DFT results

DFT (PBEsol) gives trigonal Al3As2P [P3m1] ((0001)-plane biaxial strain: +0.5%) (remark: without LO-TO splitting) a highest optical phonon frequency at Γ of 424 cm⁻¹.
DFT (PBEsol) predicts that monoclinic ordered Ga1.5Al0.5O3 [Cm] ([100] axis strained uniaxially by +2.4%) has a calculated band gap E_g of 2.6 eV. Measurements on Ga1.5Al0.5O3 (alloy, monoclinic beta, C2/m) find a band gap of 5.15 eV (film, XPS energy loss onset).
DFT (PBEsol) gives tetragonal As2BaMn2 [I4/mmm] (P = 20 GPa) a volume of 16 Å^3/atom.
DFT (PBEsol) gives tetragonal AlGa2P3 [I-4m2] a direction-averaged hole mass m_h (harmonic mean) of 0.252 mₑ.
DFT (PBE) gives In4GaN3As2 [R3m] (at 10 GPa) (remark: doubtful: the cell's symmetry or starting geometry may have kept it from a lower structure) a lattice parameter a of 3.621 Å, a c-axis lattice parameter of 47.23 Å, a ρ_calc of 6.694 g cm⁻³, a mean nearest-neighbor separation of 2.208 Å, a shortest In–neighbor distance in the first coordination shell of 2.118 Å and a maximum first-shell bond length around indium of 2.515 Å.
DFT (r2SCAN) gives orthorhombic Si4TiW [Amm2] an electronic DOS in a window of about ±0.2 eV centered on the Fermi energy of 0.531 states/eV per atom.
HSE06@PBE gives zinc-blende SZn ([111] axis strained uniaxially by +1%) a calculated band gap E_g of 3.3 eV. Experiment gives SZn (sphalerite, F-43m) a band gap of 3.8 eV (p-type).
WC predicts that tetragonal Al2PtTa [I4/mmm] has a volume of 16 Å^3/atom.
rSCAN predicts that RhCo [P-6m2] has an electronic DOS in a window of about ±0.2 eV centered on the Fermi energy of 0.821 states/eV per atom, a Fermi velocity averaged over the Fermi surface of 4.476 10⁵ m/s, a spin polarisation in the vicinity of the Fermi level of -48.88 % and a largest local spin magnetic moment μ_spin of 2.167 Bohr magnetons.
PET-OMAD-S (machine-learned potential) predicts that trigonal Hg2Mg3S6Zn [P3m1] has a formation energy from the elements of -0.9 eV per atom.
DFT (PBE) gives Fe3Co3AsP2 [Pm] a formation energy from the elements of -0.4 eV per atom.
DFT (r2SCAN) gives monoclinic As2In6PSb3 [Cm] ((100)-plane biaxial strain: -0.5%) a maximum first-shell bond length around indium of 3.209 Å and a strain along the (100) plane normal of 0.361 %.
DFT (PBE) gives tetragonal ordered MgSn0.5Si0.5N2 [I-4] ((100)-plane biaxial strain: -0.75%) a strain energy of 1.006 meV atom⁻¹ and a ⟨σ_∥⟩ (tension positive) of -1.649 GPa.
MACE-MPA-0 (machine-learned potential) predicts that hexagonal CuNi [P-6m2] has a volume of 11 Å^3/atom.
DFT (PBEsol) predicts that trigonal C2SiW [P3m1] ((0001)-plane biaxial strain: -0.5%) has a strain along the (0001) plane normal of 0.285 %.
DFT (r2SCAN) predicts that orthorhombic Al8CoIrRh2Ru4 [Cmmm] has an electronic DOS in a window of about ±0.4 eV centered on the Fermi energy of 0.396 states/eV per atom.
DFT (r2SCAN) predicts that rhombohedral GaP [R-3m] ((11-20)-plane biaxial strain: -1%) has a total (electronic + ionic) dielectric constant of 12. Measurements on unstrained GaP (cubic, F-43m) find a static permittivity of 11.1.
PET-MAD-S 1.6 (machine-learned potential) gives monoclinic AgAuPt2 [P2/m] a volume of 16 Å^3/atom.
optB88-vdW gives rhombohedral GaP2Sc [R-3m] a formation energy from the elements of -0.6 eV per atom.
DFT (PBEsol) predicts that PbCu2S2 [I4/mmm] has a volume of 17 Å^3/atom.
WC predicts that cubic GdIr4Mg [F-43m] (constrained to the MgGdNi4 lattice) has an electronic DOS in a window of about ±0.2 eV centered on the Fermi energy of 0.820 states/eV per atom, a spin polarisation in the vicinity of the Fermi level of 5.31 % and a largest local spin magnetic moment μ_spin of 6.903 Bohr magnetons.
LAK predicts that tetragonal HfNbO8Ti2 [P-4m2] has a magnetization M of 0.1 μB/atom.
DFT (PBEsol) predicts that trigonal HfN3Nb2 [P-3m1] has a volume of 11 Å^3/atom.
MACE-MPA-0 (machine-learned potential) predicts that tetragonal BaO2 [I4/mmm] (under biaxial strain of +1.6% in the (100) plane, other dimensions fixed) has a strain energy of 5.172 meV atom⁻¹ and a ⟨σ_∥⟩ (tension positive) of 2.853 GPa.